DFT results

| Formula | Symmetry | System | Functional | Result | lab value |
|---|---|---|---|---|---|
| titanium tantalum carbide (Ti3TaC3) | Cmcm | - | r²SCAN | a-axis lattice constant 8.712 Å; cell parameter along the b axis 8.630 Å; lattice parameter c 4.327 Å; theoretical density 7.363 g cm⁻³; average nearest-neighbor distance 2.117 Å; minimum first-shell distance around Ta 2.161 Å | - |
| ordered Sb2S0.5Se0.5Te2 | - | two-dimensional crystal, -2% uniaxial strain along a shortest lattice vector | r²SCAN | a-axis lattice constant 4.090 Å; cell parameter along the b axis 7.382 Å; average nearest-neighbor distance 2.831 Å; height difference Δz between the highest and lowest atoms 7.473 Å; minimum first-shell distance around Te 2.878 Å; longest Te–X distance (X = first-shell neighbor) 3.336 Å | - |
| ordered TiIn0.8Ga0.2 | P4/mmm | -1.5% uniaxial strain along [110] | r²SCAN | a-axis lattice constant 2.931 Å; lattice parameter c 21.14 Å; theoretical density 7.026 g cm⁻³; average nearest-neighbor distance 2.878 Å; minimum first-shell distance around Ti 2.754 Å; longest Ti–X distance (X = first-shell neighbor) 3.049 Å | - |
| lanthanum iron iridium silicide (LaFeIrSi2) | F222 | I-4m2 order | r²SCAN | a-axis lattice constant 5.801 Å; cell parameter along the b axis 5.803 Å; lattice parameter c 10.12 Å; theoretical density 8.637 g cm⁻³; average nearest-neighbor distance 2.523 Å | - |
| YRu2Cd3 intermetallic | P6/mmm | - | r²SCAN | a-axis lattice constant 5.464 Å; lattice parameter c 4.614 Å; theoretical density 8.743 g cm⁻³; average nearest-neighbor distance 2.824 Å; minimum first-shell distance around Y 3.155 Å; longest Y–X distance (X = first-shell neighbor) 3.155 Å | - |
| Zr6Co4AgAu | I4/mmm | +0.5% uniaxial strain along [001] | r²SCAN | a-axis lattice constant 4.455 Å; lattice parameter c 20.76 Å; theoretical density 8.768 g cm⁻³; average nearest-neighbor distance 2.754 Å; minimum first-shell distance around Zr 2.686 Å; longest Zr–X distance (X = first-shell neighbor) 3.158 Å | - |
| CaGeO3 wollastonite | P-1 | +0.8% biaxial strain in the (001) plane | r²SCAN | a-axis lattice constant 7.378 Å; cell parameter along the b axis 7.619 Å; lattice parameter c 8.106 Å; theoretical density 3.629 g cm⁻³; average nearest-neighbor distance 1.859 Å; minimum first-shell distance around Ge 1.711 Å | CaGeO3 (P-1): a = 7.292 Å (crystal structure refinement, on the paper's own axes); unstrained CaGeO3 (wollastonite type, P-1): density = 3.75 g/cm³ |
| D019 Fe3Ge | P6_3/mmc | +1.2% uniaxial strain along [0001] | PBEsol | a-axis lattice constant 5.062 Å; lattice parameter c 4.211 Å; theoretical density 8.536 g cm⁻³; average nearest-neighbor distance 2.486 Å; minimum first-shell distance around Ge 2.531 Å; longest Ge–X distance (X = first-shell neighbor) 2.583 Å | unstrained Fe3Ge (P63/mmc): a = 5.169, c = 4.222 Å (diffraction) |
| La4ZnCd2HgSi4 | C2 | at 6 GPa | r²SCAN | a-axis lattice constant 6.053 Å; cell parameter along the b axis 14.98 Å; lattice parameter c 6.050 Å; theoretical density 7.018 g cm⁻³; average nearest-neighbor distance 2.700 Å; minimum first-shell distance around Si 2.359 Å | - |
| Sc9Al3N2 | P-3m1 | at 4 GPa | r²SCAN | a-axis lattice constant 6.176 Å; lattice parameter c 7.579 Å; theoretical density 3.406 g cm⁻³; average nearest-neighbor distance 2.364 Å; minimum first-shell distance around Al 3.084 Å; longest Al–X distance (X = first-shell neighbor) 3.105 Å | - |
| iron cobalt boride (FeCoB2) | Amm2 | +2% biaxial strain in the (100) plane | PBEsol | a-axis lattice constant 2.937 Å; cell parameter along the b axis 2.887 Å; lattice parameter c 7.401 Å; theoretical density 7.217 g cm⁻³; average nearest-neighbor distance 1.969 Å; minimum first-shell distance around Co 2.113 Å | - |
| Ta5Mn4Ir intermetallic | P4/mmm | - | r²SCAN | a-axis lattice constant 3.039 Å; lattice parameter c 15.72 Å; theoretical density 15.06 g cm⁻³; average nearest-neighbor distance 2.641 Å; minimum first-shell distance around Ir 2.794 Å; longest Ir–X distance (X = first-shell neighbor) 3.275 Å | - |